Hf4WN4 (#129) (treated as non-magnetic) was studied in DFT (r2SCAN), where its formation enthalpy equals -1.68 eV per atom. Within DFT (r2SCAN), cesium strontium chloride (CsSrCl3) (#198) is found to have a formation enthalpy of -2.58 eV per atom. Within r2SCAN+U, BeFeGaO4 (#11) is found to have a formation enthalpy of -2.16 eV per atom. Within r2SCAN+rVV10, Na4SiSe4 (#114) is found to have a formation enthalpy of -1.12 eV per atom. Within DFT (r2SCAN), Be2SiO4 (R-3) is found to have a formation enthalpy of -3.01 eV per atom. Experimentally, it has a formation enthalpy of -2149.3 kJ/mol (298.15 K). TlAgZn2Te4 (I-42m) was studied in r2SCAN+rVV10, where its formation enthalpy equals -0.31 eV per atom. Within DFT (r2SCAN), osmium(IV) oxide (OsO2) (#14) is found to have a formation enthalpy of -1.01 eV per atom. In the lab, OsO2 (tetragonal, P42/mnm) shows a formation enthalpy of -295 kJ/mol (298 K). Within DFT (PBE), FeBe2 (#227) is found to have a formation enthalpy of -0.27 eV per atom. Within DFT (r2SCAN), U2HfB4 (#71) (treated as non-magnetic) is found to have a formation enthalpy of -0.52 eV per atom. LiPbIrF6 (#82) was studied in DFT (r2SCAN), where its formation enthalpy equals -2.23 eV per atom. Na3GaGeO5 (#33) was studied in r2SCANh, where its formation enthalpy equals -1.98 eV per atom. Within DFT (PBE), Cs6Gd2I5Cl7 (#1) is found to have a formation enthalpy of -1.92 eV per atom. Within DFT (r2SCAN), CuBe4Al (#186) is found to have a formation enthalpy of -0.09 eV per atom. GdU4N5 (#11) was studied in DFT (r2SCAN), where its formation enthalpy equals -1.56 eV per atom. Within DFT (r2SCAN), Y2ThO4F2 (#164) is found to have a formation enthalpy of -4.19 eV per atom. Within r2SCAN+U, NaNiF6 (#148) is found to have a formation enthalpy of -1.68 eV per atom. AgIn2AsTe2 (#119) was studied in r2SCAN+rVV10, where its formation enthalpy equals -0.33 eV per atom. Within DFT (r2SCAN), Mg3WO6 (#146) is found to have a formation enthalpy of -2.76 eV per atom. Ra2MgCl6 (#225) was studied in r2SCAN+rVV10, where its formation enthalpy equals -2.72 eV per atom. Within HSE06+D3, Mg3Fe2O4(OH)4 (P-3m1) is found to have a formation enthalpy of -1.93 eV per atom. tantalum(IV) iodide (TaI4) (#12) was studied in r2SCAN+rVV10, where its formation enthalpy equals -0.52 eV per atom. Within DFT (r2SCAN), ScIr4Ga3 (#229) is found to have a formation enthalpy of -0.65 eV per atom. ZrMn2N (#129) was studied in r2SCAN+rVV10, where its formation enthalpy equals -0.96 eV per atom. Hf6Ir8Be8Si7 (#225) was studied in DFT (r2SCAN), where its formation enthalpy equals -0.82 eV per atom. KMgCrF6 (R-3m) was studied in r2SCAN+U, where its formation enthalpy equals -3.32 eV per atom. RbU2O6 (Cmcm) was studied in DFT (r2SCAN), where its formation enthalpy equals -3.21 eV per atom. CoMnO3 (#65) was studied in r2SCAN+U, where its formation enthalpy equals -1.54 eV per atom. Li2InGaS4 (#7) was studied in DFT (r2SCAN), where its formation enthalpy equals -1.16 eV per atom. Within r2SCAN+U, diiron nickel tetraoxide (NiFe2O4) (#2) is found to have a formation enthalpy of -1.55 eV per atom. In experiments on NiFe2O4 (alloy, Fd-3m), the formation enthalpy is -1071 kJ/mol (298.15 K, assessed experimental thermochemistry). Within DFT (PBE), Y2RuGa6 (#225) is found to have a formation enthalpy of -0.55 eV per atom. NaRuO2 (C2/m) was studied in DFT (r2SCAN), where its formation enthalpy equals -1.33 eV per atom. ErV2Ga4 (#139) was studied in DFT (PBE), where its formation enthalpy equals -0.40 eV per atom.